Compound & Space group & System & observed & Theory & Remark & Result \\
\hline
Ir2CoNi & C2/m & +1.5% uniaxial strain along [100], other dimensions held & - & DFT (PBEsol) & - & lowest optical phonon at the zone centre (negative if imaginary) 102.5 cm⁻¹ \\
Mo2RhS2Se4 & P3m1 & - & - & r2SCAN+rVV10 & - & density of states within about 0.2 eV of the Fermi level 0.261 states/eV per atom \\
Ni2In-type MnPtGa & - & - & net moment 1.1 μB/atom (saturated by a field of about 0.5 T along c, from 2 to 50 K, by magnetometry, on a single crystal) & optB88-vdW & - & magnetic moment 1.18 μB/atom \\
MgInGa4S8 & F-43m & -1% uniaxial strain along [111] & - & r2SCAN meta-GGA & - & lattice constant a 10.38 Å; density 4.003 g/cm³; mean distance to the nearest neighbour 2.450 Å; shortest distance from Ga to its first shell of neighbours 2.457 Å; longest distance from Ga to its first shell of neighbours 2.522 Å; mean transverse strain 0.285 % \\
ordered Sr1.5Ca0.5Rh3Mg & R3m & - & - & r2SCAN meta-GGA & - & density 6.816 g/cm³; mean distance to the nearest neighbour 2.828 Å; lattice constant a 5.648 Å; lattice constant c 25.63 Å; mean distance from Ca to its 16 nearest neighbours 3.254 Å; mean distance from Sr to its 16 nearest neighbours 3.272 Å \\
MgCr2O5 & Cmcm & - & - & AM05 & - & magnetic moment 0.50 μB/atom \\
CoNi2In2 & P3m1 & - & - & PET-OMat-S (machine-learned potential) & - & lowest optical phonon at the zone centre (negative if imaginary) 104.8 cm⁻¹ \\
Mg2NiAl3 & P6_3/mmc & - & - & r2SCAN meta-GGA & - & lattice constant a 5.242 Å; lattice constant c 8.138 Å; density 3.228 g/cm³; mean distance to the nearest neighbour 2.666 Å \\
SnZn4Te5 & Imm2 & - & - & r2SCAN meta-GGA & - & volume 31.3 Å³/atom \\
Ba2Zn2AsSbF2 & P4mm & - & - & r2SCAN meta-GGA & without LO-TO splitting & highest zone-center phonon 261 cm-1 \\
Mg4MnSe2Te3 & Imm2 & - & - & PBEsol+U & not the ground state & calculated band gap 1.61 eV \\
CaF2 & P4_2/mnm & - & CaF2 (fluorite, Fm-3m): band gap 12.2 eV (low temperature) & sX-LDA & - & calculated band gap 8.92 eV \\
Ba3ZrSnPbO9 & P3m1 & - & - & r2SCAN meta-GGA & doubtful: the cell and its end members may not have kept one structure & energy of mixing from Ba3Zr2PbO9 and Ba3Sn2PbO9 in the P-3m1 structure -11.09 meV/atom \\
Be3ZnSe4 & Amm2 & - & - & DFT (PBEsol) & - & volume 18.2 Å³/atom \\
Sc6InN7 & Immm & - & - & HISS & - & electron effective mass 0.33 m_e \\
NaAcPb2SeS3 & Immm & - & - & HSE06 hybrid DFT & doubtful: it includes the strain energy of another functional's geometry & energy of mixing from NaAcPb2S4 and NaAcPb2Se4 in the I4/mmm structure 11.60 meV/atom \\
LaAgCdSb2 & P3m1 & at 1 GPa & - & PET-OMat-S+D3(BJ) (machine-learned potential) & without LO-TO splitting & highest zone-center phonon 150 cm-1 \\
FeGa & Pm-3m & on the lattice of FeAl & - & DFT-LDA & - & magnetic moment 0.32 μB/atom \\
VCu3 & Fm-3m & - & - & AM05 & - & formation energy 0.16 eV/atom \\
TaW2 & Cmmm & - & - & r2SCAN meta-GGA & - & density of states within about 0.2 eV of the Fermi level 0.420 states/eV per atom; Drude plasma energy (mean over directions) 6.971 eV; resistivity times mean free path, ρλ (mean over directions) 9.564 10⁻¹⁶ Ω m² \\
scheelite YNbO4 & - & -1.5% uniaxial strain along [001] & - & r2SCAN+D3(BJ) & - & lowest optical phonon at the zone centre (negative if imaginary) 115.1 cm⁻¹; mean electronic relative permittivity 4.479; long-wavelength refractive index (mean over directions) 2.116; birefringence (extraordinary less ordinary index) -0.069 \\
MgTiZn2 & Fm-3m & - & - & DFT (PBEsol) & doubtful: two programs disagree under PBEsol & electron-phonon coupling constant λ 0.170 \\
ordered Mg0.5Zn0.5O & P-6m2 & +0.8% uniaxial strain along [1-100] & - & rigid-ion Morse (force field) & - & energy relative to the unstrained cell 0.130 meV/atom; uniaxial stress, positive in tension 0.486 GPa \\
BaIrGe & P4/nmm & +3% biaxial strain in the (001) plane & - & r2SCAN meta-GGA & doubtful: it relaxed to a cell whose proportions differ from the given one's by over 8%; without LO-TO splitting & highest zone-center phonon 221 cm-1 \\
ordered Ta0.5Nb1.5CN & P-6m2 & - & - & DFT (PBEsol) & - & formation energy -0.95 eV/atom \\
Re4CoNiSn6 & Immm & - & - & revTPSS & - & density of states within about 0.4 eV of the Fermi level 0.655 states/eV per atom \\
LuIn2Al & P4/mmm & - & - & r2SCAN meta-GGA & - & formation energy -0.38 eV/atom \\
Zr4PdPtSi4 & C2/m & - & - & HSE06 hybrid DFT & - & volume 16.8 Å³/atom \\
YLuB2 & P-1 & - & - & DFT (PBEsol) & - & bulk modulus 74 GPa \\
CaAuGa6 & P4/mmm & - & - & DFT (PBEsol) & - & formation energy -0.34 eV/atom \\
CsRb2BiF6 & R3 & +1% biaxial strain in the (0001) plane, other dimensions held & - & r2SCAN meta-GGA & - & energy relative to the unstrained cell 1.039 meV/atom; mean in-plane stress, positive in tension 0.697 GPa \\
TlAsF6 & R-3 & -1.5% biaxial strain in the (11-20) plane & - & r2SCANh & - & calculated smallest direct gap 6.230 eV \\